{"compound": "B-tantalum(V) oxide", "system": "uniaxial [100] strain of +2.25%, laterally clamped", "experiment": "unstrained Ta2O5 (Amm2): band gap = 4.0 eV (powder, diffuse reflectance)", "method": "TM", "theoretical lowest direct bandgap [eV]": 3.271}
{"compound": "Bi3NbO7", "space_group": "C2221", "system": "+2.4% isotropic strain within the (010) plane", "method": "GW (G0W0@r2SCAN)", "theoretical lowest direct bandgap [eV]": 3.046}
{"compound": "BaHfAsPO8", "space_group": "Cm", "method": "AM05", "theoretical lowest direct bandgap [eV]": 4.497}
{"compound": "CaBi2TiO6", "space_group": "P-6m2", "method": "HSE06", "theoretical lowest direct bandgap [eV]": 1.429}
{"compound": "MgCd3S2Se2", "space_group": "R3m", "method": "PBE0", "theoretical lowest direct bandgap [eV]": 2.555}
{"compound": "scheelite scandium orthovanadate", "experiment": "ScVO4 (I41/amd): optical gap = 3.49 eV (77 K, lowest band of the luminescence excitation spectrum)", "method": "HSE06", "theoretical lowest direct bandgap [eV]": 4.082}
{"compound": "Ga2BPAs2", "space_group": "Imm2", "system": "+1% biaxial strain in the (001) plane", "method": "evGW0@r2SCAN", "theoretical lowest direct bandgap [eV]": 1.386}
{"compound": "CaSbAsO6", "space_group": "P312", "method": "HSE06", "theoretical lowest direct bandgap [eV]": 5.293}
{"compound": "RbClF", "space_group": "I4/mmm", "method": "PBEsol", "theoretical lowest direct bandgap [eV]": 3.047}
{"compound": "AgCuIn2Te4", "space_group": "I-4", "method": "r2SCAN0", "theoretical lowest direct bandgap [eV]": 1.726}
{"compound": "Mg3SiO", "space_group": "Imma", "method": "HSE06", "remark": "doubtful", "theoretical lowest direct bandgap [eV]": 0.246}
{"compound": "C8H26Al2N4", "space_group": "P-1", "system": "under 6 GPa pressure", "method": "GW (G0W0@r2SCAN)", "theoretical lowest direct bandgap [eV]": 6.323}
{"compound": "PoSe2", "space_group": "R-3m", "method": "revM06", "theoretical lowest direct bandgap [eV]": 1.968}
{"compound": "C11H20N2O3", "space_group": "P1", "method": "DD-r2SCANH", "theoretical lowest direct bandgap [eV]": 8.826}
{"compound": "MgZnSn2P4O16", "space_group": "C2/m", "system": "+3% isotropic strain within the (001) plane", "method": "DD-PBE0", "theoretical lowest direct bandgap [eV]": 6.111}
{"compound": "magnesium fluorozirconate", "space_group": "P4/mmm", "method": "r2SCAN+SOC", "theoretical lowest direct bandgap [eV]": 0.733}